Calculated properties

BaMn2Bi2 [I4/mmm], (100) surface, 9.1 Å film; PBEsol (remark: not the ground state); work function Φ 3.78 eV
(110)-oriented tetragonal RuIr3 surface [P4/mmm], 5.7 Å thick; r2SCAN; work function Φ 5.27 eV
(100)-oriented tetragonal CaLa2Pt2 surface [P4/mbm], 4.0 Å thick; r2SCAN+SOC; work function Φ 2.17 eV
(110)-oriented tetragonal Cd2SSe surface [I4_1/amd], 5.9 Å thick; HSE06 (remark: doubtful: this k-mesh is coarse for a metal); work function Φ 5.14 eV
WOF3, Ta substituting for W in a sheet, 1 in 4; HSE06; work function Φ 5.39 eV
(11-20)-oriented rhombohedral CoAg2Al2 surface [R3m], 4.2 Å thick; PBEsol; work function Φ 4.40 eV
(110)-oriented tetragonal Mg2Rh surface [I4/mmm], 6.7 Å thick; PBEsol; work function Φ 4.05 eV
Nb4N5 [I4/m], (110) surface, 4.8 Å film; PBEsol; work function Φ 3.58 eV
(100)-oriented tetragonal PdZrSb2 surface [P4/nmm], 6.3 Å thick; HSE06; work function Φ 4.53 eV
(11-20)-oriented rhombohedral NaCeSe2 surface [R-3m], 12.7 Å thick; PBEsol; work function Φ 2.98 eV
Ti2CoZn [P4/mmm], (110) surface, 10.6 Å film; SOGGA; work function Φ 4.21 eV
(100)-oriented tetragonal TaPtNiCu surface [I-4m2], 3.8 Å thick; r2SCAN; work function Φ 4.84 eV
Nb4V2Mo3 [P-3m1], (0001) surface, 16.3 Å film; r2SCAN; work function Φ 3.94 eV
(11-20)-oriented rhombohedral TaWMo4Al2 surface [R-3m], 6.6 Å thick; PBEsol; work function Φ 4.75 eV
orthorhombic vanadium diselenide (VSe2) [Cmce], freestanding sheet, layer count 2; LDA; work function Φ 5.78 eV [lab value: VSe2 (P-3m1): work function 5 eV (film, 1 layer, 300 K, synchrotron photoemission)]
trigonal GeSeTe [P3m1], freestanding sheet, layer count 4; r2SCAN+D3(BJ) (remark: doubtful); work function Φ 5.31 eV